Simulation summary

Crystal; Space group; System; Functional; Remark; Result; experiment
BaMg2Sb2; P-3m1, #164; -; AM05; -; cell volume per atom 32.0 Å³/atom; volume = 31.92 Å³/atom (diffraction)
cubic RbMgF3; -; -; r2SCAN+D3(BJ); -; ΔEf -3.58 eV per atom; -
PdAuSiSb; P3m1, #156; -; DFT-PBEsol; without LO-TO splitting; highest phonon wavenumber at q = 0 (without LO–TO splitting) 210 cm⁻¹; -
TiW7; Im-3m, #229; -; DFT-PBE; doubtful; electronic density of states near the Fermi level (within about 0.2 eV) 0.400 states/eV per atom; -
NaAsCO; R3m; -; SevenNet-l3i5 (machine-learned potential); -; cell volume per atom 32.7 Å³/atom; -
hcp Mg; P63/mmc; -; DFT-r2SCAN; doubtful; ρ(300 K) 4.2 μΩ cm; resistivity = 4.45 μΩ cm (hexagonal, 298 K)
kotulskite (PdTe); P63/mmc; +0.75% biaxial strain in the (0001) plane; DFT-PBEsol; -; strain along the (0001) plane normal -0.710 %; -
YZnPb; F-43m; -; PET-OMAD-S (machine-learned potential); -; ΔEf -0.32 eV per atom; -
ordered Sr0.75Ca0.25Te; Pm-3m, #221; -; DFT-PBEsol; -; cell volume per atom 34.9 Å³/atom; -
CdPb3; Pm-3m, #221; -; DFT (LDA); doubtful; electronic density of states near the Fermi level (within about 0.4 eV) 0.510 states/eV per atom; -
MoAs; I41md, #109; -; DFT-PBEsol; -; "electronic density of states near the Fermi level (within about 0.2 eV) 0.705 states/eV per atom; average Fermi velocity 3.414 10⁵ m/s; VRH shear modulus G 90.48 GPa; E_VRH 236.6 GPa; elastic constant C11 323.2 GPa; elastic constant C12 172.9 GPa"; -
CsAu; Pm-3m, #221; (001) in-plane biaxial strain of +0.5%; PBEsol+D3(BJ); -; "ΔE vs. the undeformed cell 0.094 meV atom⁻¹; direction-averaged in-plane stress σip (positive for tension) 0.105 GPa"; -